Calculated properties

Calculations on hexagonal Ni2In (No. 194) (at 10 GPa) with MACE-MPA-0 (machine-learned potential) yield a volume of 13.2 Å³ per atom. In the lab, Ni2In (P63/mmc) at ambient pressure shows a volume of 13.56 Å³/atom (diffraction).

Calculations on TiC3O8 (No. 5) with r2SCAN yield a volume of 8.9 Å³ per atom.

Calculations on Zn3STe2 (No. 156) with PBEsol yield a volume of 24.8 Å³ per atom.

With PET-OMat-S (machine-learned potential), we obtain for ordered Si0.5Sn0.5 (No. 38) a volume of 22.5 Å³ per atom.

With PBEsol, we obtain for SnWO5 (No. 31) a volume of 14.1 Å³ per atom.

Calculations on Pb3ZrTi2O9 (Pmm2) with PBE yield a volume of 14.4 Å³ per atom.

Calculations on zinc-blende Si0.5Ge0.5 with LDA yield a volume of 20.9 Å³ per atom.

With PET-OMat-S (machine-learned potential), we obtain for TiAgAl2 (No. 123) a volume of 16.3 Å³ per atom.

With GFN1-xTB (tight binding), we obtain for Ga5AlN6 (No. 157) a volume of 12.8 Å³ per atom.

Calculations on TiPtS4 (No. 10) (at 6 GPa) with PBE yield a volume of 17.6 Å³ per atom.

Calculations on Sr3CoSb2O9 (No. 71) with PBE+U yield a volume of 13.3 Å³ per atom.

Calculations on Hg4SSe2Te (Cm) with PET-OMat-S (machine-learned potential) yield a volume of 32.6 Å³ per atom.

With Stillinger-Weber (force field), we obtain for CdHg2Te3 (No. 44) a volume of 33.8 Å³ per atom.

Calculations on ordered W0.4Mo0.6N (No. 187) (+1.6% biaxial strain in the (0001) plane) with PET-MAD-S 1.6 (machine-learned potential) yield a volume of 10.3 Å³ per atom.

With PET-OMat-S+D3(BJ) (machine-learned potential), we obtain for CaMgSi (No. 62) a volume of 21.8 Å³ per atom. In the lab, it shows a volume of 22.68 Å³/atom (100 K, diffraction).

Calculations on Ba2ZrSnO6 (P4/mmm) with r2SCAN yield a volume of 14.5 Å³ per atom.

With PET-OMat-S (machine-learned potential), we obtain for KCrO2 (R-3m) (remark: not the ground state) a volume of 12.7 Å³ per atom. In the lab, KCrO2 (R-3m) shows a volume of 11.97 Å³/atom (diffraction).

Calculations on BaWO4 (No. 141) with r2SCAN yield a volume of 19.3 Å³ per atom.

Calculations on PbBi4Te7 (No. 164) with rev-vdW-DF2 yield a volume of 34.7 Å³ per atom.

With PET-MAD-S 1.6 (machine-learned potential), we obtain for Mg3SSe2 (No. 44) a volume of 25.1 Å³ per atom.

Calculations on TaNbC (No. 156) (+1.5% biaxial strain in the (11-20) plane) with SevenNet-l3i5 (machine-learned potential) yield a volume of 14.4 Å³ per atom.

Calculations on InBPSb (No. 160) with PBE+D3(BJ) yield a volume of 21.6 Å³ per atom.

With rVV10, we obtain for GePtS2Se2 (No. 10) a volume of 21.4 Å³ per atom.

With rev-vdW-DF2, we obtain for Sn3Ge2C (No. 156) (-2.4% biaxial strain in the (0001) plane) a volume of 22.4 Å³ per atom.